Calculated properties

ordered Sc0.25Al0.75N (Pm-3m, cubic), at 12 GPa
functional: PW91
theoretical direct band gap: 2.018 eV

PbSi2 (C2/m)
functional: PET-OMat-S (machine-learned potential)
average volume per atom: 26.4 A^3/atom

CdI2-type magnesium diiodide, +2% biaxial strain in the (0001) plane
functional: LDA
average volume per atom: 32.2 A^3/atom
experiment: unstrained MgI2 (P-3m1): volume 34.18 Å³/atom (150 K, diffraction)

rock-salt tin monoarsenide (Fm-3m, cubic)
functional: r2SCAN+rVV10
average volume per atom: 23.5 A^3/atom

MgTl2FeF7 (Imma, orthorhombic)
functional: PBE+U
a: 7.740 Å
lattice constant b: 10.80 Å
unit-cell edge length c: 8.388 Å

Sr2Bi (I4/mmm, tetragonal)
functional: rSCAN
average volume per atom: 39.8 A^3/atom
experiment: volume 36.98 Å³/atom (diffraction)

Mo2PtAg (Pmm2), -3.6% uniaxial strain along [010]
functional: LDA
theoretical bandgap energy: 0.00 eV

VPtS2Se2 (P-3m1, trigonal), +1.6% biaxial strain in the (0001) plane
functional: PBE+D3(BJ)
D(E) averaged from about 0.4 eV below to about 0.4 eV above E_F: 0.491 states/eV per atom
degree of spin polarisation around E_F: 70.85 %
largest local spin magnetic moment μ_spin: 1.349 μ_B
strain-induced change in total energy: 4.012 meV/atom
mean in-plane stress (negative in compression): 2.220 GPa

AgBr, sheet
functional: vdW-DF
EA: 4.59 eV

half-Heusler ScNiBi (F-43m), -2.4% biaxial strain in the (001) plane, other dimensions held
functional: GW (G₀W₀@PBE)
theoretical bandgap energy: 0.46 eV

PtNi5Si3 (Amm2, orthorhombic)
functional: PBE
average volume per atom: 12.1 A^3/atom

caesium silver bismuth chloride double perovskite
functional: r2SCAN
average volume per atom: 31.5 A^3/atom
experiment: volume 31.43 Å³/atom (293 K, diffraction)